[r2SCAN+rVV10] TiCo4Pt in F-43m (remark: doubtful): electronic density of states near the Fermi level (within about 0.2 eV) = 1.139 states/eV per atom, spin polarization near E_F = -58.02 %, highest spin magnetic moment among all atomic sites = 1.828 μB
[PET-MAD-S 1.6+D3(BJ) (machine-learned potential)] BaSiCl5F in I4mm (remark: doubtful: the cell and its end members may not have kept one structure): alloy formation enthalpy from the Fm-3m parent compounds BaSiF6 and BaSiCl6 = -6.357 meV/atom
[PET-MAD-S 1.6 (machine-learned potential)] Pt4Ge4TeS3 in R3: Voigt–Reuss–Hill shear modulus = 73.09 GPa, VRH Young's modulus = 185.7 GPa, maximum zone-centre phonon frequency ω_max of the modelled cell = 317.0 1/cm, alloy formation enthalpy from the P213 parent compounds PtGeTe and PtGeS = 43.51 meV/atom, Poisson's ratio (Voigt–Reuss–Hill average) = 0.270, polycrystalline longitudinal sound velocity = 4.857 km s⁻¹
[DFT-PBEsol] La5Au in P4/mmm: calculated bandgap energy = 0.00 eV
[DFT-PBEsol] Hg4S2SeTe in Amm2: Voigt–Reuss–Hill shear modulus = 12.98 GPa, VRH Young's modulus = 35.96 GPa, Poisson's ratio (Voigt–Reuss–Hill average) = 0.385, polycrystalline longitudinal sound velocity = 2.973 km s⁻¹, aggregate shear-wave velocity V_S = 1.287 km s⁻¹, Debye temperature derived from elastic moduli = 141.8 K
[mTASK] CaGeTe2 in R-3m, pressure: 4 GPa: calculated direct band gap = 1.854 eV
[DFT-HSE06] Ti4Zn3Hg in I4/mmm: electronic density of states near the Fermi level (within about 0.2 eV) = 0.354 states/eV per atom, spin polarization near E_F = 7.21 %, highest spin magnetic moment among all atomic sites = 0.894 μB
[AM05] ScRhZn4 in F-43m: E_form = -0.49 eV atom⁻¹
[MACE-MPA-0 (machine-learned potential)] Ga3BP4 in P-4m2: E_form = -0.26 eV atom⁻¹
[DFT (LDA)] Ba3GeSe5 in I4/mcm: calculated direct band gap = 0.762 eV
[DFT-r2SCAN] ZrTi2Pt3Si3 in P3m1, -2% (0001) biaxial strain: lowest zone-centre optic mode frequency (negative when imaginary) = 78.08 1/cm, mean electronic dielectric constant ε_∞ = 15.97, zero-frequency electronic refractive index (directional average) = 3.996
[DFT-r2SCAN] beta-tungsten monoboride in Cmcm, +2.4% uniaxial deformation along [010]: lattice parameter along the a axis = 3.139 Å, length of lattice vector b = 8.661 Å, lattice parameter c = 3.068 Å, ρ = 15.50 g/cm3, average nearest-neighbour interatomic distance = 2.083 Å, min. B–1NN distance = 1.852 Å; vs experiment: WB (Cmcm): a = 3.135, b = 8.454, c = 3.066 Å (on the paper's own axes); unstrained WB (β, Cmcm): density 16 g/cm³
[DFT-HSE06] Ga3Al2As4Sb in Cm: calculated direct band gap = 1.518 eV, harmonic mean of the directional hole effective masses = 0.190 mₑ
[PBEsol+DMFT] HfMoGa in P4/nmm: calculated bandgap energy = 0.00 eV
[r2SCAN+D3(BJ)] KBe2BO3F2 in R32: lowest zone-centre optic mode frequency (negative when imaginary) = 83.91 1/cm, mean electronic dielectric constant ε_∞ = 2.179, zero-frequency electronic refractive index (directional average) = 1.476, linear birefringence (e-ray index minus o-ray index) = -0.080; vs experiment: refractive index 1.477 (single crystal, at 656.3 nm, in the basal plane), size of the birefringence 0.0848 (single crystal, at 546 nm)
[HSE03] TiTaSb in I4/mmm (remark: without LO-TO splitting): maximum zone-center phonon frequency (no LO-TO splitting) = 251 1/cm
[DFT-HSE06] copper aluminum sulfide (CuAlS2) in P3m1: calculated direct band gap = 2.796 eV; vs experiment: CuAlS2 (I-42d): band gap 3.5 eV (optical absorption and thermoreflectance)
[DFT-r2SCAN] NaZnSeH in R-3m, +0.75% (11-20) biaxial strain: total (electronic + ionic) dielectric constant = 9.8
[DFT-PBEsol] CaCo2BP in I4mm: E_form = -0.69 eV atom⁻¹
[PET-OMAD-S+D3(BJ) (machine-learned potential)] rubidium magnesium hydride (RbMgH3) in R-3m: E_form = -0.32 eV atom⁻¹
[DFT-r2SCAN] CaZr2TeO8 in Cmmm: E_form = -2.80 eV atom⁻¹
[DFT-PBEsol] CoIn2 in I4/mcm: ρ = 8.752 g/cm3, average nearest-neighbour interatomic distance = 2.650 Å, lattice parameter along the a axis = 6.233 Å, lattice parameter c = 5.637 Å, avg. NN distance at the Co site (10 neighbors) = 2.684 Å; vs experiment: CoIn2 (CuMg2 type, Fddd): density 8.68 g/cm³
[DFT-PBEsol] LaAuZn in P-6m2: lowest zone-centre optic mode frequency (negative when imaginary) = 90.01 1/cm
[DFT (LDA)] Ir6SiGe in I-42m, +2.25% uniaxial strain along [001]: V/N = 13.9 Å³/atom
[MACE-MPA-0 (machine-learned potential)] AgCuHgSnS4 in I-4, +0.5% (100) biaxial strain: V/N = 23.7 Å³/atom
[DFT-HSE06] Ruddlesden-Popper Ba2ZrO4: calculated bandgap energy = 4.63 eV
[r2SCAN+SOC] molybdenum(VI) oxide (MoO3) in P63, +1.2% (10-10) biaxial strain: V/N = 12.4 Å³/atom; vs experiment: unstrained MoO3 (Pnma): volume 12.69 Å³/atom (diffraction)
[DFT-r2SCAN] Ag2ZnSiSeS3 in P1: effective mass of electrons = 0.20 mₑ
[DFT-r2SCAN] Li2TlAsI6 in R-3, +1% uniaxial deformation along [0001]: lattice parameter along the a axis = 7.353 Å, lattice parameter c = 24.54 Å, ρ = 4.573 g/cm3, average nearest-neighbour interatomic distance = 2.963 Å, min. As–1NN distance = 2.885 Å, largest As–ligand distance in the first coordination shell = 2.885 Å
[DFT-HSE06] CaPbC4N4S4 in C2: calculated bandgap energy = 3.78 eV
[DFT-PBEsol] Ti5Te in Cmmm: V/N = 17.1 Å³/atom
[DFT-HSE06] stannite Ag2CdSnSe4: calculated bandgap energy = 0.70 eV